PBEsol gives epsilon-SnAg3 a bulk modulus of 101 GPa. r2SCAN, against HSE06's band edges gives interstitial chlorine in Sn3In4O12 [No. 2] a defect's donor level, below the conduction-band bottom of 0.64 eV, a defect's acceptor level, above the valence-band top of 2.12 eV and a defect's deepest level, from the nearer band edge of 0.91 eV. r²SCAN predicts that the (100) surface of SrPrInO4 [P212121] has a surface energy of 1.1 J/m2. HSE06 predicts that TiBiO3Br [No. 12] has a net moment of 0.0 μB/atom. the study of adsorption in HSE06 (starting from r2SCAN's structures) predicts that a (010) slab of InNi2Y2 [No. 65] has an adsorption energy of OH by HSE06 of -1.78 eV, an adsorption energy of Cl by HSE06 of -2.56 eV and an adsorption energy of Cl less that of OH by HSE06 of -0.781 eV. r2SCAN+rVV10 gives a neutral missing silver atom in Ag3SmSe3 [No. 148] (remark: 4f moments left out) a change of the net moment by a vacancy of 0.00 μB. G0W0 with spin-orbit coupling predicts that MgMoN2 [P63/mmc] has a computed band gap of 1.3 eV. r²SCAN gives CdIrSc2 [No. 47] a volume of 19 Å³/atom. r²SCAN gives rocksalt stannous telluride a volume of 32 Å³/atom. Experiment gives SnTe (Fm-3m) a volume of 31.45 Å³/atom (diffraction). r²SCAN gives a (101) slab of Sn3CuCa [No. 107] a surface energy of 0.5 J/m2. r2SCAN+rVV10 predicts that 2Ha-tantalum(IV) selenide has an energy of formation of -0.9 eV/atom. r²SCAN predicts that Sr4Ta2Nb4O13 [I4/mmm] (no spin) has an energy of formation of -2.9 eV/atom. r²SCAN gives Nb8Ti8ScLa7Ba12O60 [No. 156] a net moment of 0.0 μB/atom. PBEsol gives RhTa [No. 123] a bulk modulus of 262 GPa. r2SCAN+U ΔSCF, scaled to measurement gives strontium magnesium diphosphate (SrMgP2O7) [No. 14] an estimated energy of Ce³⁺'s lowest 4f-5d absorption of 4.32 eV. r2SCAN+rVV10 predicts that RuSi4P4 [No. 1] has a net moment of 0.0 μB/atom.